Simulation summary

compound & space group & system & method & bulk modulus K [GPa] & experiment \\
\hline
barium tetragermanate-type BaSi₄O₉ & P321, no. 150 & - & r²SCAN & 121 & - \\
SiAs₄Se₈ & P-4, no. 81 & - & r2SCAN+rVV10 & 18 & - \\
Ge₂Sb₂Se₅ & P-3m1, no. 164 & - & r2SCAN+rVV10 & 41 & - \\
Sr2V3O9 & Cc & - & r2SCAN+U & 90 & - \\
NbP & I41md & - & r²SCAN & 195 & bulk modulus = 207 GPa (synchrotron XRD in a diamond anvil cell) \\
intermetallic V₆CoNi & Pm-3, no. 200 & - & r²SCAN & 222 & - \\
Al₂Cu₂Te₃S & C2, no. 5 & - & r2SCAN+rVV10 & 65 & - \\
sodium magnesium chloride Na₂MgCl₄ & Pbam, no. 55 & - & r2SCAN+rVV10 & 32 & - \\
thallium chromium telluride TlCrTe₂ & P-3m1, no. 164 & - & r²SCAN & 40 & - \\
intermetallic TiTa₄ & C2/m, no. 12 & - & r²SCAN & 181 & - \\
Cd₄TeSeS₂ & I-4, no. 82 & - & r2SCAN+rVV10 & 55 & - \\
shandite-type Sn₂Co₃S₂ & - & - & r²SCAN & 113 & - \\
potassium cobalt selenide KCo₂Se₂ & I4/mmm, no. 139 & non-spin-polarized & r²SCAN & 56 & - \\
Ti3Sb & I4/mcm & - & r²SCAN & 113 & - \\
intermetallic Zr₅Pt₃ & P6₃/mcm, no. 193 & - & r²SCAN & 153 & - \\
NaGaS₂O₈ & C2/m, no. 12 & - & r2SCAN+rVV10 & 56 & - \\
intermetallic Mg₆Ni & P-1, no. 2 & - & r²SCAN & 46 & - \\
CrBrCl₂ & C2/m, no. 12 & - & r2SCAN+rVV10 & 24 & - \\
V3PN & Cmcm & - & r²SCAN & 248 & - \\
In2Zr3Te6 & C2/m & - & r2SCAN+rVV10 & 33 & - \\
Eu3SnO & Pm-3m & - & r²SCAN & 56 & - \\
D019 SnFe₃ & - & - & r²SCAN & 116 & - \\
C₂H₆S₂ & P2₁/c, no. 14 & - & r2SCAN+D4 & 8 & - \\
intermetallic BaAu₂Cd₅ & Immm, no. 71 & - & r²SCAN & 55 & - \\
yttrium manganate & P6₃cm, no. 185 & - & r²SCAN & 167 & - \\
manganese tetraboride & Pnnm, no. 58 & - & r²SCAN & 280 & MnB4 (monoclinic, Peierls-distorted, P21/c): bulk modulus = 254 GPa (synchrotron powder X-ray diffraction in diamond anvil cell) \\
TlBiP2S6 & P21 & - & r2SCAN+rVV10 & 26 & - \\
KLi2Sb & Fm-3m & - & r2SCAN+rVV10 & 28 & - \\
silicon monoarsenide & R3m, no. 160 & - & r²SCAN & 28 & - \\
PbCl2-type barium chlorobromide & - & - & r2SCAN+rVV10 & 22 & - \\
ε-Ti2N & P42/mnm & - & r²SCAN & 217 & - \\
praseodymium palladium phosphide Pr₂Pd₃P₄ & P-4m2, no. 115 & - & r²SCAN & 122 & - \\